Computed values

PtCoO2 in R-3m, +3% shear strain between [1-100] and [11-20] by rev-vdW-DF2 → DOS within ~0.2 eV of EF 0.201 states/eV per atom, Fermi-surface average of vF 5.623 10⁵ m/s, strain energy Es 2.968 meV atom⁻¹, τ 3.090 GPa
Zn2Cd2Se2TeS in P1 by PET-OMat-S+D3(BJ) (machine-learned potential) → bulk modulus K 54 GPa
MnIrTe in F-43m by TM → E_form -0.05 eV per atom
cesium lead tribromide in R-3c, +3% (0001) biaxial strain by HSE06 → average volume per atom 42.4 A^3/atom; vs experiment: unstrained CsPbBr3 (Pnma): volume = 39.83 Å³/atom (diffraction)